We ran DFT-PBEsol on the (010) surface of Al4PAs3 (Cm) (4.0 Å film) and found that its theoretical minimum direct band gap is 2.107 eV. When SnGeN2 (Ima2) is calculated with PBE0@PBE, the theoretical minimum direct band gap is 2.833 eV. When Zn<sub>2</sub>SiO<sub>4</sub> (zinc silicate) (Pbam) is calculated with PBE0, the theoretical minimum direct band gap is 5.041 eV. As measured, Zn2SiO4 (willemite, R-3) has a band gap of 5.4 eV. When Si<sub>2</sub>N<sub>2</sub>O (disilicon dinitride oxide) (Cmc2<sub>1</sub>) is calculated with RPBE, the theoretical minimum direct band gap is 5.340 eV. When the (11-20) surface of ZnCdSeTe (R3m) (8.6 Å thick film) is calculated with GLLB-SC, the theoretical minimum direct band gap is 2.609 eV. When chalcopyrite CuBS<sub>2</sub> is calculated with DFT-PBEsol, the theoretical minimum direct band gap is 1.619 eV. As measured, it has an optical gap of 3.61 eV (at an unstated temperature, by diffuse reflectance, on a powder). When SSb2SeTe (R3m, no. 160) is calculated with DFT-HSE06, the theoretical minimum direct band gap is 0.956 eV. We ran DFT-PBE on InSc<sub>2</sub>Y<sub>2</sub>N<sub>5</sub> (I4/mmm) and found that its theoretical minimum direct band gap is 0.358 eV. When the (11-20) surface of SrHfCO (R3m) (6.9 Å film) is calculated with DFT-PBE, the theoretical minimum direct band gap is 0.868 eV. We ran DFT-HSE06 on the (11-20) surface of Hg<sub>2</sub>SeTe (P3m1) (11.2 Å thick film) and found that its theoretical minimum direct band gap is 1.125 eV. We ran DFT-HSE06 on the (100) surface of SnGeSi (C2/m) (hydrogen-terminated film, 12.4 Å thick) and found that its theoretical minimum direct band gap is 1.380 eV. When the (11-20) surface of Al<sub>2</sub>GaInN<sub>4</sub> (P3m1) (6.5 Å thick film) is calculated with HSE06@PBE, the theoretical minimum direct band gap is 2.448 eV.